Formula & Symmetry & Case & Method & Remark & Theoretical bandgap [eV] & observed \\
\hline
Al$_{2}$PN & P4/mmm, No. 123 & - & TM & - & 0.0 & - \\
Al$_4$GaInP$_2$As$_4$ & Cm & - & hybrid DFT (HSE06) & - & 2.2 & - \\
La$_{4}$Se$_{3}$O$_{4}$ & Amm2, No. 38 & -1.6% (010) biaxial strain & hybrid DFT (HSE06) & - & 1.9 & unstrained La4Se3O4 (Amm2): band gap = 1.89 eV (diffuse reflectance) \\
MgCd$_{2}$ZnTe$_{4}$ & R3m, No. 160 & - & HSE03 & - & 1.6 & - \\
YRu & Pm-3m, No. 221 & - & HSEsol+SOC & - & 0.0 & - \\
MoGe & Pm-3m, No. 221 & - & HSEsol & - & 0.0 & - \\
Zr$_{6}$InZn & Pm-3, No. 200 & - & DFT (r2SCAN) & - & 0.0 & - \\
SrRuGa & P4/nmm, No. 129 & - & MS-B86bl & - & 0.0 & - \\
Al$_{2}$AsSb & P3m1, No. 156 & -2.4% (10-10) biaxial strain & DFT (PBEsol) & doubtful: the gap is so narrow that the bands may be crossed or inverted & 0.1 & - \\
2H-WSe$_{2}$ & - & under +6.75% shear between [1-100] and [11-20] & HSE06+D3 & - & 1.5 & unstrained WSe2 (2H, P63/mmc): band gap = 1.2 eV \\
Cs$_{2}$ScAlTe$_{4}$ & C2, No. 5 & +3% (001) biaxial strain & DD-r²SCANH & - & 3.7 & - \\
Zr4ZnSn & I422 & - & DFT (PBEsol) & - & 0.0 & - \\
rock-salt PbSe & Fm-3m & -3.6% uniaxial strain along [111] & B3LYP & - & 1.1 & unstrained PbSe (cubic, Fm-3m): band gap = 0.27 eV (300 K) \\
VTaCSe2 & P3m1 & - & BEEF-vdW & - & 0.0 & - \\
Ga$_{4}$AlAs$_{5}$ & R3m, No. 160 & fixed Ga$_{4}$AlP$_{5}$ cell & r²SCAN+rVV10 & - & 1.5 & Al0.2Ga0.8As (alloy, F-43m): band gap = 1.7 eV (film, host layers of quantum well solar cell) \\
Mg$_{2}$Si$_{2}$GeO$_{8}$ & C2, No. 5 & - & r²SCAN+D3(BJ)-ATM & - & 5.2 & - \\